GGA-PBEsol gives SrCaS2 [P4/mmm] a volume of 24.6 Å³ per atom. GGA-PBE gives Sn2SSe [No. 25] (uniaxial strain ε = +0.75% along [001]) a volume of 27.0 Å³ per atom. EAM (force field) gives AgPt [No. 156] a volume of 15.8 Å³ per atom. GGA-PBEsol gives W4Ag [I4/mmm] a volume of 16.0 Å³ per atom. As measured, Bi2O3 (P-421c) has a volume of 16.91 Å³/atom (diffraction). rev-vdW-DF2 gives Bi2O3 [No. 227] a volume of 17.8 Å³ per atom. PET-OMAD-S (machine-learned potential) predicts that NbW6 [No. 12] (+1% (001) biaxial strain) has a volume of 16.1 Å³ per atom. GGA-PBEsol predicts that Sr2RuSnO6 [No. 87] (uniaxial strain ε = +1.5% along [110]) has a volume of 12.8 Å³ per atom. r²SCAN gives W2CoPt [No. 25] (at 8 GPa) a volume of 13.9 Å³ per atom.